Simulation summary

DFT-HSE06 predicts that a freestanding sheet of scandium chloride (ScCl3) has an electron affinity χ of 3.65 eV.

DFT-r2SCAN predicts that CaH2GeO4 [I-42d] (external pressure of 6 GPa) has a unit-cell parameter a of 6.983 angstrom, a lattice parameter c of 6.356 angstrom, a volumetric mass density of 3.830 g/cm3 and a mean nearest-neighbour distance of 1.415 angstrom.

PET-MAD-S 1.6 (machine-learned potential) predicts that ordered CoGa0.5Al0.5 [P4/mmm] (+2% (110) biaxial strain, out-of-plane dimension fixed) has an energy difference ΔE with respect to the unstrained lattice of 11.46 meV/atom and an average in-plane stress (tensile positive) of 7.712 GPa.

revPBE gives HfO2 [P42/nmc] (remark: doubtful: it includes the strain energy of another functional's geometry) an energy relative to the P21/c phase of 56.83 meV/atom.

DFT-r2SCAN gives Ni2GeTi [Pmmn] (remark: doubtful: it includes the strain energy of another functional's geometry) a heat of formation of -0.51 eV per atom.

DFT-PBEsol gives ordered In0.6Al0.4P [I-4m2] a unit-cell parameter a of 4.038 angstrom, a lattice parameter c of 28.56 angstrom, a volumetric mass density of 3.946 g/cm3 and a mean nearest-neighbour distance of 2.458 angstrom.

rev-vdW-DF2 gives ZnSnO2 [P4mm] (external pressure of 4 GPa) (remark: without LO-TO splitting) a top zone-centre optical mode of 527 cm-1.

DFT-PBEsol predicts that β-cuprous aluminate (+2% (010) biaxial strain) has a mean atomic volume of 11.1 Å³ per atom. Experimentally, unstrained CuAlO2 (R-3m) has a volume of 10.04 Å³/atom (diffraction).

DFT-r2SCAN gives ZrW2MoN4 [P3m1] (+3% uniaxial strain along [11-20], other dimensions held) a density of states within about 0.2 eV of the Fermi energy of 0.380 states/eV per atom and an applied uniaxial stress (σ > 0 for tension) of 15.22 GPa.

DFT-PBE predicts that B2 NbRu has a density of states within about 0.2 eV of the Fermi energy of 1.471 states/eV per atom and an average band velocity magnitude at EF of 3.413 10⁵ m/s.

DFT (LDA) gives Ti5CN4 [R-3m] (-3% biaxial strain in the (11-20) plane) a density of states within about 0.2 eV of the Fermi energy of 0.352 states/eV per atom.

PBE0@PBE predicts that Na2Pb2Cl3I3 [P-4m2] (external pressure of 1 GPa) has a calculated lowest direct bandgap of 3.542 eV.

DFT (LDA) gives Mg2PbSbBr3 [P4/mmm] a heat of formation of -0.97 eV per atom.

PBE+D3(BJ) predicts that NbS2Cl2 [C2/m] (ε_[001] = -3.6%, uniaxial) (remark: doubtful) has a CBM effective mass of 1.38 m0.

DFT-PBE gives CdSi2 [R-3m] a calculated band gap of 0.00 eV.

DFT-r2SCAN gives Ba2TiPbO6 [P4/mmm] a calculated band gap of 1.00 eV.

HSE06@PBE predicts that SnSiGeO6 [P1] (-4.5% (001) biaxial strain) has a calculated lowest direct bandgap of 5.057 eV.

DFT (LDA) predicts that W5Co [Cmmm] (external pressure of 2.5 GPa) has a calculated band gap of 0.00 eV.

DFT-PBE predicts that ordered Cd0.5Zn0.5Se [R3m] (remark: doubtful) has a mean electronic dielectric constant ε∞ of 7.980 and a static refractive index n(0) averaged over directions of 2.825.

PET-MAD-S 1.6 (machine-learned potential) predicts that mercury(II) arsenide (Hg3As2) [Pn-3m] has a bulk modulus B of 50 GPa.

DFT-r2SCAN gives MnFe2PdNi8 [P4mm] a net spin moment of 1.34 μB per atom.

DFT-PBEsol predicts that K2HgAs [P63/mmc] has a calculated band gap of 0.00 eV.

DFT-PBE predicts that LuLaTa2O8 [P2] has a hole eff. mass (directional harmonic avg.) of 4.211 m0.

PET-OMAD-S (machine-learned potential) predicts that scheelite SrWO4 [I41/a] has a mean atomic volume of 14.4 Å³ per atom.